{"formula": "LaMn2Si2", "sg": "I4/mmm", "case": "(101) surface, 7.5 Å film", "xc": "DFT (PBE)", "surface formation energy [J/m2]": 1.59}
{"formula": "RuNiAl2", "sg": "P4/mmm", "case": "Cu substituting for Ru, 1 in 8", "xc": "DFT (PBEsol)", "remark": "doubtful: it includes the strain energy of another functional's geometry", "ΔE_sub [eV]": 0.85}
{"formula": "NiCoV6", "sg": "Pm-3, no. 200", "xc": "WC", "electronic density of states near the Fermi level (within about 0.4 eV) [states/eV per atom]": 1.088}
{"formula": "TaP4", "sg": "C2/c", "case": "(001) surface, 5.5 Å film", "xc": "DFT (PBEsol)", "work function φ [eV]": 4.91}
{"formula": "SnNbHfS6", "sg": "P3m1, no. 156", "xc": "DFT-LDA", "electronic density of states near the Fermi level (within about 0.4 eV) [states/eV per atom]": 0.248}
{"formula": "Cu5W", "sg": "P6_322, no. 182", "xc": "EAM (force field)", "atomic volume [Å³ per atom]": 12.5}
{"formula": "Pd2ThSi2", "sg": "I4/mmm, no. 139", "xc": "r2SCAN meta-GGA", "electronic density of states near the Fermi level (within about 0.4 eV) [states/eV per atom]": 0.444}
{"formula": "GaAlAs2", "sg": "P3m1, no. 156", "xc": "HSE06+D4", "calculated band gap [eV]": 1.61}
{"formula": "Mo2W2S7Te", "sg": "P3m1, no. 156", "case": "neutral vacant molybdenum site (site 1 of 2), 36-atom cell, from the pure elements", "xc": "r²SCAN+D3(BJ)-ATM", "defect formation enthalpy ΔHf [eV]": 6.43}
{"formula": "Nb2Se3S", "case": "free-standing 2D crystal", "xc": "DFT (PBEsol)", "remark": "doubtful: the cell and its end members may not have kept one structure", "enthalpy of mixing from the two-dimensional end members NbS2 and NbSe2 of the same structure type [meV atom⁻¹]": -4.752}
{"formula": "AlSc2YN4", "sg": "P2/m, no. 10", "xc": "DFT (PBEsol)", "K0 [GPa]": 201}
{"formula": "Co2As (dicobalt arsenide)", "sg": "Pnma, no. 62", "xc": "PET-OMat-S (machine-learned potential)", "atomic volume [Å³ per atom]": 12.0, "lab value": "Co2As (P-62m): volume 12.40 Å³/atom (diffraction)"}
{"formula": "NbP2", "sg": "C2/m", "case": "(100) surface, 15.4 Å film", "xc": "r2SCAN meta-GGA", "work function φ [eV]": 3.70}
{"formula": "nevskite (BiSe)", "sg": "P-3m1", "case": "neutral Se-on-Bi antisite (site 3 of 3), 36-atom cell, Bi-rich", "xc": "SCAN", "remark": "doubtful: it includes the strain energy of another functional's geometry", "defect formation enthalpy ΔHf [eV]": 2.10}
{"formula": "NbSiC2(11-20) surface", "sg": "P3m1, no. 156", "case": "4.8 Å film", "xc": "DFT (PBE)", "work function φ [eV]": 4.17}
{"formula": "WAg4O4(001) surface", "sg": "I4/mmm, no. 139", "case": "9.7 Å film", "xc": "DFT (PBE)", "calculated band gap [eV]": 1.47}
{"formula": "NbTa3Si4C8", "sg": "I-4m2, no. 119", "case": "neutral vacant silicon site, 32-atom cell, from the pure elements", "xc": "DFT (PBEsol)", "defect formation enthalpy ΔHf [eV]": 2.32}
{"formula": "BiSb3Se4Te2", "sg": "Pm, no. 6", "case": "free-standing 2D crystal, 2 layers", "xc": "PBEsol+D3", "valence band maximum below the vacuum level [eV]": 5.18}
{"formula": "theta-Ga2Cu(001) surface", "case": "17.3 Å film", "xc": "DFT-LDA", "remark": "doubtful: it includes the strain energy of another functional's geometry", "surface formation energy [J/m2]": 1.21}
{"formula": "WMoSe4", "sg": "Pmma", "xc": "DFT-LDA", "calculated band gap [eV]": 0.72, "lab value": "Mo0.5W0.5Se2 (monolayer, P63/mmc): optical gap 1.65 eV (monolayer, 12 K, photoluminescence)"}
{"formula": "Al2Se3 (aluminum selenide)", "sg": "Cc, no. 9", "case": "(010) slab, 13.4 Å film", "xc": "SCAN", "remark": "doubtful: it includes the strain energy of another functional's geometry", "surface formation energy [J/m2]": 0.48}
{"formula": "GaSe (gallium selenide)", "case": "neutral vacant selenium site in a sheet, 32-atom cell", "xc": "HSE06 hybrid DFT", "remark": "doubtful", "CBM depth below vacuum [eV]": 3.70}
{"formula": "Ge5STe4(010) surface", "sg": "Cm, no. 8", "case": "6.1 Å film", "xc": "HSE06 hybrid DFT", "CBM depth below vacuum [eV]": 4.16}
{"formula": "α-silicon nitride", "sg": "P31c, no. 159", "case": "neutral vacant nitrogen site (site 1 of 4), 28-atom cell", "xc": "DFT-LDA", "total spin moment ms of the cell [μ_B]": 1, "maximum atom-resolved spin moment [μ_B]": 0.467}
{"formula": "HfTaC2", "sg": "R-3m", "case": "(11-20) surface, 4.8 Å film", "xc": "SevenNet-0 (machine-learned potential)", "surface formation energy [J/m2]": 3.15}
{"formula": "ε-dititanium nitride", "sg": "P4_2/mnm, no. 136", "case": "neutral vacant nitrogen site, 24-atom cell", "xc": "DFT (PBEsol)", "electronic density of states near the Fermi level (within about 0.4 eV) [states/eV per atom]": 0.626}
{"formula": "P4SeS5", "sg": "Cm, no. 8", "xc": "PBEsol+D3(BJ)", "remark": "doubtful: it includes the strain energy of another functional's geometry", "P2Se3–P2S3 mixing energy (C2/m endmembers as reference) [meV atom⁻¹]": 3.203}
{"formula": "PbGe", "sg": "F-43m", "case": "(110) surface, 4.6 Å film", "xc": "DFT (PBE)", "CBM depth below vacuum [eV]": 4.00}
{"formula": "Ru (ruthenium)", "sg": "Fm-3m, no. 225", "case": "(111) slab, 19.8 Å film", "xc": "revPBE", "electronic density of states near the Fermi level (within about 0.2 eV) [states/eV per atom]": 1.248}
{"formula": "InAlAsSb", "sg": "R3m", "xc": "DFT (PBEsol)", "a [Å]": 3.886, "c lattice constant [Å]": 20.95, "theoretical density [g cm⁻³]": 6.156, "avg. NN distance rNN [Å]": 2.734, "minimum interatomic distance [Å]": 2.585}
{"formula": "HfSi3O8", "sg": "Immm, no. 71", "xc": "MACE-MPA-0 (machine-learned potential)", "atomic volume [Å³ per atom]": 9.2}
{"formula": "Al4ZnNi", "sg": "I422, no. 97", "xc": "r²SCAN+rVV10", "calculated band gap [eV]": 0.00}